compound & symmetry & system & method & remark & result & measured \\
\hline
rutile MoO$_{2}$ & P4$_{2}$/mnm & (100) slab, 4.7 Å thick & DFT-LDA & - & magnetic moment per atom 0.24 μ_B/atom & - \\
Zn$_{5}$S$_{4}$Te & I$\bar{4}$m2 & - & SevenNet-l3i5 (machine-learned potential) & - & elastic stiffness c44 31.92 GPa & - \\
LaBi$_{3}$ & - & thin (111)-oriented layer, around 9 Å in thickness & DFT (PBE) & - & cell parameter a 7.107 Å; average nearest-neighbour interatomic distance 3.409 Å; thickness excluding van der Waals radii 5.840 Å & - \\
HfZrS2Se2 & P2/m & sheet, 1 layer & PET-MAD-S 1.6+D3(BJ) (machine-learned potential) & - & energy of cleavage 0.34 J m-2 & - \\
zircon-type LuPO$_{4}$ & I4$_{1}$/amd & (110) slab, 4.8 Å thick & HSE06@PBE & - & computed direct band gap 6.103 eV & bulk LuPO4 (I41/amd): optical gap = 8.6 eV (host exciton creation energy) \\
BaZrAg$_{2}$Sb$_{4}$ & P4mm & W at the Zr position (W$_\text{Zr}$), substituted fraction x = 1/4 & DFT (PBEsol) & doubtful: it includes the strain energy of another functional's geometry & substitution energy 4.46 eV & - \\
CaMgTi4O8 & Amm2 & - & DFT (PBE) & - & formation energy from the elements -2.87 eV per atom & - \\
merenskyite (PdTe$_{2}$) & - & neutral O interstitial (O$_\text{i}$), Te-rich environment, 27 atoms per supercell & DFT (PBE) & doubtful: it includes the strain energy of another functional's geometry & defect formation energy 1.00 eV & - \\
Cd$_{2}$SnS$_{2}$Se & I4mm & Ag at the Sn position (Ag$_\text{Sn}$), substituted fraction x = 1/5 & DFT (PBEsol) & - & average DOS within approximately ±0.4 eV of the Fermi level 0.176 states/eV per atom & - \\
BiSbSe$_{2}$Te & R3m & two-dimensional structure, 1-layer-thick film & revPBE+D3(BJ) & - & energy of cleavage 0.65 J m-2 & - \\
SnSi$_{9}$ & R3m & Al at the Sn position (Al$_\text{Sn}$), substituted fraction x = 1/4 & DFT (PBEsol) & - & substitution energy -0.18 eV & - \\
β-FeB & Pnma & (001) surface, 8.0 Å film & DFT (PBE) & - & vacuum work function 4.68 eV & FeB (Pnma): work function = 3.6 eV \\